Computed values

ordered CdS0.5Se0.5 (P-4m2), uniaxially strained by +2% along [001] / PBEsol / directionally averaged hole effective mass (harmonic mean) 0.190 m_0 / E(ε) − E(0) 0.835 meV/atom / σ_uniaxial (tensile > 0) 0.568 GPa
KPSn (P63mc) / rev-vdW-DF2 / directionally averaged hole effective mass (harmonic mean) 0.373 m_0 / isotropic shear modulus μ (Hill approximation) 18.95 GPa / Young's modulus (Voigt–Reuss–Hill average) 46.51 GPa / elastic stiffness coefficient c11 61.72 GPa / elastic stiffness coefficient c12 17.03 GPa
ordered CuI0.75Cl0.25 (P-43m) / r2SCAN+D3(BJ) / directionally averaged hole effective mass (harmonic mean) 0.541 m_0
antifluorite Li2Se (Fm-3m), +1.5% biaxial strain in the (001) plane, other dimensions held / PBEsol / directionally averaged hole effective mass (harmonic mean) 0.567 m_0 / E(ε) − E(0) 2.028 meV/atom / mean in-plane stress σ∥ (positive = tensile) 1.235 GPa
Ba2AlTaO6 (barium aluminum tantalate) (Fm-3m) / PBE (remark: doubtful) / directionally averaged hole effective mass (harmonic mean) 1.211 m_0
GaP (gallium phosphide), at 1 GPa / PBEsol / directionally averaged hole effective mass (harmonic mean) 0.210 m_0 / isotropic shear modulus μ (Hill approximation) 53.14 GPa / Young's modulus (Voigt–Reuss–Hill average) 133.0 GPa / elastic stiffness coefficient c11 138.6 GPa / elastic stiffness coefficient c12 64.28 GPa [lab value: GaP (F-43m) at ambient pressure: shear modulus = 56.5 GPa, Young's modulus = 142 GPa; GaP (cubic ZnS structure, F-43m) at ambient pressure: C11 = 141.2 GPa; GaP (cubic, F-43m) at ambient pressure: C12 = 62.5 GPa (single crystal); GaP (sphalerite, F-43m) at ambient pressure: hole mass = 0.67 m_e]
LiNO3 (lithium nitrate) (R-3c) / GLLB-SC (remark: doubtful) / directionally averaged hole effective mass (harmonic mean) 4.393 m_0
AlBN2 (P-4m2), +1% biaxial strain parallel to (110) / optB88-vdW / directionally averaged hole effective mass (harmonic mean) 0.718 m_0 / E(ε) − E(0) 2.234 meV/atom / mean in-plane stress σ∥ (positive = tensile) 4.469 GPa
zinc blende boron phosphide (F-43m) / LDA+SOC / directionally averaged hole effective mass (harmonic mean) 0.282 m_0
B3GaP4 (P-43m) / PBE / directionally averaged hole effective mass (harmonic mean) 0.245 m_0
H2CdO2 (P-3m1) / LDA / directionally averaged hole effective mass (harmonic mean) 1.037 m_0
NaO2Tl (R-3m), at 4.5 GPa / PBEsol / directionally averaged hole effective mass (harmonic mean) 1.059 m_0
hexagonal lanthanum oxide / PBEsol (remark: doubtful) / directionally averaged hole effective mass (harmonic mean) 1.879 m_0
3C-silicon carbide (F-43m), +1.5% biaxial strain parallel to (110) / PBEsol / directionally averaged hole effective mass (harmonic mean) 0.493 m_0 / isotropic shear modulus μ (Hill approximation) 181.9 GPa / Young's modulus (Voigt–Reuss–Hill average) 419.0 GPa / E(ε) − E(0) 7.712 meV/atom / mean in-plane stress σ∥ (positive = tensile) 8.041 GPa [lab value: unstrained SiC (3C, F-43m): hole mass = 0.45 m_e; unstrained SiC (β, F-43m): shear modulus = 186 GPa; unstrained SiC (β, zincblende, F-43m): Young's modulus = 390 GPa (approximate)]
AlInMgO4 (R3m) / PBE+D4+U / directionally averaged hole effective mass (harmonic mean) 2.566 m_0
ordered Sc0.5Al0.5N (P4/mmm) / LDA / directionally averaged hole effective mass (harmonic mean) 0.264 m_0
rock-salt CsF (Fm-3m) / PBE+D3 / directionally averaged hole effective mass (harmonic mean) 2.190 m_0
marcasite-type osmium diphosphide / GLLB-SC / directionally averaged hole effective mass (harmonic mean) 0.392 m_0
ScYN2 (R3m) / PBEsol (remark: doubtful) / directionally averaged hole effective mass (harmonic mean) 1.571 m_0
ZnSiN2 (zinc silicon nitride) (R3m) / revPBE+D3(BJ) / directionally averaged hole effective mass (harmonic mean) 0.617 m_0 / isotropic shear modulus μ (Hill approximation) 92.95 GPa / Young's modulus (Voigt–Reuss–Hill average) 239.7 GPa / elastic stiffness coefficient c11 341.9 GPa / elastic stiffness coefficient c12 123.3 GPa
half-Heusler CoSbZr / r2SCAN / directionally averaged hole effective mass (harmonic mean) 1.195 m_0
MgSSeZn (Pmm2), +2.4% biaxial strain parallel to (010) / PW91 / directionally averaged hole effective mass (harmonic mean) 0.398 m_0 / E(ε) − E(0) 7.873 meV/atom / mean in-plane stress σ∥ (positive = tensile) 2.180 GPa
AlB2N2P (I-4m2), +2.4% biaxial strain parallel to (001) / LDA / directionally averaged hole effective mass (harmonic mean) 0.409 m_0 / E(ε) − E(0) 13.29 meV/atom / mean in-plane stress σ∥ (positive = tensile) 9.422 GPa
GeLi2N2 (I4/mmm) / optB86b-vdW / directionally averaged hole effective mass (harmonic mean) 1.136 m_0
AlN (aluminum nitride), -1% biaxial strain parallel to (0001) / LDA / directionally averaged hole effective mass (harmonic mean) 0.685 m_0 / E(ε) − E(0) 3.076 meV/atom / mean in-plane stress σ∥ (positive = tensile) -4.900 GPa
rutile tin dioxide / PBEsol / directionally averaged hole effective mass (harmonic mean) 1.384 m_0 / isotropic shear modulus μ (Hill approximation) 87.77 GPa / Young's modulus (Voigt–Reuss–Hill average) 228.3 GPa / elastic stiffness coefficient c11 228.7 GPa / elastic stiffness coefficient c12 161.2 GPa [lab value: shear modulus = 101.8 GPa (rutile), Young's modulus = 262 GPa (single crystal, Voigt-Reuss-Hill average of ultrasonic elastic constants), C11 = 261.7 GPa (single crystal), C12 = 177 GPa (single crystal, ultrasonic pulse superposition)]
AlSb (aluminum antimonide), +5.4% shear deformation between [001] and [110] / PW91 / directionally averaged hole effective mass (harmonic mean) 0.182 m_0 [lab value: unstrained AlSb (F-43m): hole mass = 0.4 m_e]
Cd2HgS3 (P3m1), at the lattice parameters of HgZn2S3 / LDA / directionally averaged hole effective mass (harmonic mean) 0.177 m_0
antifluorite rubidium selenide (Fm-3m) / PBEsol (remark: doubtful) / directionally averaged hole effective mass (harmonic mean) 2.349 m_0
InP (indium phosphide) / PBE+D3 / directionally averaged hole effective mass (harmonic mean) 0.119 m_0 [lab value: hole mass = 0.6 m_e (zincblende)]
cubic boron nitride, at 4 GPa / PBEsol / directionally averaged hole effective mass (harmonic mean) 0.517 m_0 / isotropic shear modulus μ (Hill approximation) 395.3 GPa / Young's modulus (Voigt–Reuss–Hill average) 892.2 GPa / elastic stiffness coefficient c11 810.7 GPa / elastic stiffness coefficient c12 194.9 GPa [lab value: BN (cubic, F-43m) at ambient pressure: shear modulus = 409 GPa, Young's modulus = 890 GPa (polycrystal, sintered single-phase compact), C11 = 820 GPa (298 K), C12 = 190 GPa (298 K)]
Br2CsO6Rb (R3m) / PBEsol / directionally averaged hole effective mass (harmonic mean) 1.829 m_0 / isotropic shear modulus μ (Hill approximation) 10.98 GPa / Young's modulus (Voigt–Reuss–Hill average) 27.40 GPa / elastic stiffness coefficient c11 39.58 GPa / elastic stiffness coefficient c12 13.44 GPa / elastic stiffness coefficient c13 10.39 GPa